DFT results

zinc tin nitride (P3m1, #156); revPBE+D3(BJ) (remark: without LO-TO splitting); highest phonon wavenumber at q = 0 (without LO–TO splitting) 604 cm-1
W2MoN3 (P-6m2), -2% biaxial strain in the (0001) plane; PET-MAD-S 1.6 (machine-learned potential) (remark: without LO-TO splitting); highest phonon wavenumber at q = 0 (without LO–TO splitting) 513 cm-1
CdZn2S3 (P3m1, #156); GGA-PBE (remark: without LO-TO splitting); highest phonon wavenumber at q = 0 (without LO–TO splitting) 324 cm-1
iridium diselenide (P-3m1, #164), +1.2% biaxial strain in the (0001) plane; PBE+D3(BJ) (remark: without LO-TO splitting); highest phonon wavenumber at q = 0 (without LO–TO splitting) 216 cm-1
Ti2AlN3 (P63mc, #186), on the lattice of In2AlN3; MACE-MPA-0 (machine-learned potential) (remark: without LO-TO splitting); highest phonon wavenumber at q = 0 (without LO–TO splitting) 409 cm-1
HfSiS (P4/nmm), +2% biaxial strain in the (001) plane, other dimensions held; GGA-PBEsol (remark: without LO-TO splitting); highest phonon wavenumber at q = 0 (without LO–TO splitting) 332 cm-1
WMo3S8 (Pmm2, #25); GFN1-xTB (tight binding) (remark: doubtful: it relaxed to a cell whose proportions differ from the given one's by over 8%; without LO-TO splitting); highest phonon wavenumber at q = 0 (without LO–TO splitting) 429 cm-1
In5SbAs4 (I-4m2); vdW-DF (remark: without LO-TO splitting); highest phonon wavenumber at q = 0 (without LO–TO splitting) 200 cm-1
C15 TiCo2 (Fd-3m, #227); GGA-PBEsol (remark: without LO-TO splitting); highest phonon wavenumber at q = 0 (without LO–TO splitting) 392 cm-1
MgCu2 (Fd-3m); GGA-PBE (remark: without LO-TO splitting); highest phonon wavenumber at q = 0 (without LO–TO splitting) 329 cm-1
Fe6PtNi (P4/mmm, #123); SevenNet-0 (machine-learned potential) (remark: doubtful: it relaxed to a cell whose proportions differ from the given one's by over 8%; without LO-TO splitting); highest phonon wavenumber at q = 0 (without LO–TO splitting) 259 cm-1
BaPbSn2O6 (Amm2, #38), -0.5% biaxial strain in the (001) plane; PET-OMAD-S+D3(BJ) (machine-learned potential) (remark: without LO-TO splitting); highest phonon wavenumber at q = 0 (without LO–TO splitting) 722 cm-1
Ge2CO2, ultrathin sheet, +3% biaxial strain in its plane; GGA-PBEsol (remark: without LO-TO splitting); highest phonon wavenumber at q = 0 (without LO–TO splitting) 776 cm-1
zinc-blende SiGe (F-43m); GGA-PBEsol (remark: without LO-TO splitting); highest phonon wavenumber at q = 0 (without LO–TO splitting) 407 cm-1; vs experiment: Si0.5Ge0.5 (diamond-type random alloy, Fd-3m): highest zone-centre phonon = 490 cm⁻¹ (film, 300 K, Raman scattering)
Bi2O2Se (I4/mmm), +4.5% uniaxial strain along [001]; DFT-LDA (remark: without LO-TO splitting); highest phonon wavenumber at q = 0 (without LO–TO splitting) 440 cm-1
GeSi2O6 (C2, #5), +3% uniaxial strain along [100], other dimensions held; rigid-ion Morse (force field) (remark: without LO-TO splitting); highest phonon wavenumber at q = 0 (without LO–TO splitting) 1047 cm-1
germanium monosulfide, ultrathin sheet, +1.5% uniaxial strain along a shortest lattice vector; GGA-PBE (remark: without LO-TO splitting); highest phonon wavenumber at q = 0 (without LO–TO splitting) 331 cm-1
Fe2PtNi (P2/m, #10); GGA-PBE (remark: without LO-TO splitting); highest phonon wavenumber at q = 0 (without LO–TO splitting) 264 cm-1
PbGeO2 (P4/nmm); rev-vdW-DF2 (remark: without LO-TO splitting); highest phonon wavenumber at q = 0 (without LO–TO splitting) 496 cm-1
TaNb2P3 (Immm, #71); MACE-MPA-0 (machine-learned potential) (remark: without LO-TO splitting); highest phonon wavenumber at q = 0 (without LO–TO splitting) 332 cm-1
t-tellurium, +0.75% uniaxial strain along [11-20]; DFT-LDA (remark: without LO-TO splitting); highest phonon wavenumber at q = 0 (without LO–TO splitting) 125 cm-1; vs experiment: unstrained Te (crystalline tellurium, P3121): highest zone-centre phonon = 142 cm⁻¹ (Raman scattering)
AlNi (R-3m, #166); SevenNet-0 (machine-learned potential) (remark: without LO-TO splitting); highest phonon wavenumber at q = 0 (without LO–TO splitting) 349 cm-1
PtHgSi (F-43m, #216); GGA-PBEsol (remark: without LO-TO splitting); highest phonon wavenumber at q = 0 (without LO–TO splitting) 170 cm-1
hcp scandium (P63/mmc, #194); vdW-DF2 (remark: without LO-TO splitting); highest phonon wavenumber at q = 0 (without LO–TO splitting) 216 cm-1; vs experiment: highest zone-centre phonon = 230.5 cm⁻¹ (inelastic neutron scattering)
NaCaAsO4 (Pnma, #62); GGA-PBE (remark: without LO-TO splitting); highest phonon wavenumber at q = 0 (without LO–TO splitting) 835 cm-1
HfZrSe4, ultrathin sheet; DFT-LDA (remark: without LO-TO splitting); highest phonon wavenumber at q = 0 (without LO–TO splitting) 248 cm-1
WMoS4 (P-6m2, #187), +2% biaxial strain in the (0001) plane; PBE+D3(BJ) (remark: without LO-TO splitting); highest phonon wavenumber at q = 0 (without LO–TO splitting) 458 cm-1
IrInP (F-43m, #216); DFT-LDA (remark: without LO-TO splitting); highest phonon wavenumber at q = 0 (without LO–TO splitting) 192 cm-1
rock salt ytterbium monoxide; GGA-PBE (remark: without LO-TO splitting); highest phonon wavenumber at q = 0 (without LO–TO splitting) 240 cm-1
CaGaSiH (P3m1, #156); r²SCAN (remark: without LO-TO splitting); highest phonon wavenumber at q = 0 (without LO–TO splitting) 1223 cm-1
MgScGaSnN4 (Pm, #6), +2.4% biaxial strain in the (100) plane; GGA-PBEsol (remark: without LO-TO splitting); highest phonon wavenumber at q = 0 (without LO–TO splitting) 669 cm-1
Sn4O7Te (Pmm2, #25); MACE-MPA-0 (machine-learned potential) (remark: without LO-TO splitting); highest phonon wavenumber at q = 0 (without LO–TO splitting) 639 cm-1